Calculations on BiSb5Te9 in P1 with PBE+D3(BJ) yield a calculated highest occupied to lowest unoccupied eigenvalue gap of 0.024 eV.
With optB86b-vdW, we obtain for the fluorite-type cobalt disilicide(111) surface (slab thickness = 18.6 Å) a WF of 5.26 eV. Experimentally, CoSi2 (Fm-3m) has a work function of 4.77 eV (photoemission in ultrahigh vacuum).
With LDA, we obtain for the (11-20) surface of Ca2Zn2S3Se in P3m1 (10.4 Å film) a calculated energy band gap of 2.10 eV.
Calculations on a neutral O vacancy in tetragonal scheelite BiVO4 in I41/a (24-atom cell) with PBEsol yield a mean outward NN displacement Δr around the defect of 0.834 Å and a largest atomic shift in the host crystal of 0.848 Å.
Calculations on neutral V_Nb in yttrium orthoniobate in P21 (relative to the pure elements, supercell of 24 atoms) with PBE yield an energy of formation of 14.34 eV.
Calculations on the monoclinic caustic soda(010) surface (slab thickness = 6.7 Å) with RPBE yield an electron affinity χ of 0.82 eV.
With GW (G₀W₀@PBE), we obtain for AlB3N4 in P-43m a calculated energy band gap of 5.11 eV.
With PBE, we obtain for neutral V_S (site 1 of 7) in Mo2W2SeS7 in Cm (calculated in a cell of 24 atoms) a calculated width of the largest electronic gap close to E_F of 0.510 eV and a calculated highest occupied to lowest unoccupied eigenvalue gap of 0.510 eV.
With LDA, we obtain for Ga_Al in ruthenium monoaluminide in P4/mmm (12.5% Ga doping, +3% biaxial strain in the (001) plane) a density of states within about 0.4 eV of the Fermi energy of 0.742 states/eV per atom.
With SCAN, we obtain for neutral V_Si (site 8 of 8) in GeSi8C3 in P3m1 (relative to the pure elements, supercell of 36 atoms) (remark: doubtful: it includes the strain energy of another functional's geometry) an energy of formation of 0.03 eV.
Calculations on GaB5Sb5As in Cm with MACE-MPA-0 (machine-learned potential) yield an atomic volume of 19.3 Å³/atom.
With HSE06@PBE, we obtain for the (110) surface of zinc-blende CdS in F-43m (10.3 Å film) a calculated direct gap E_g,dir of 2.483 eV. In experiments on bulk CdS (sphalerite, F-43m), the band gap is 2.4 eV.
Calculations on Janus PtSSe in P3m1 with r2SCAN+rVV10 (remark: doubtful) yield a density of states within about 0.2 eV of the Fermi energy of 0.114 states/eV per atom.
Calculations on the rutile germanium(IV) oxide(001) surface in P42/mnm (slab thickness = 7.2 Å) with rSCAN yield an ionisation energy of 7.47 eV.
With PBE, we obtain for the Ti2CN(110) surface in P4/mmm (slab thickness = 4.3 Å) a density of states within about 0.2 eV of the Fermi energy of 0.392 states/eV per atom.
Calculations on Ni_Pt in PtHfSi in Pnma (1 out of 8) with SevenNet-l3i5 (machine-learned potential) yield a substitution energy E_sub of 0.65 eV.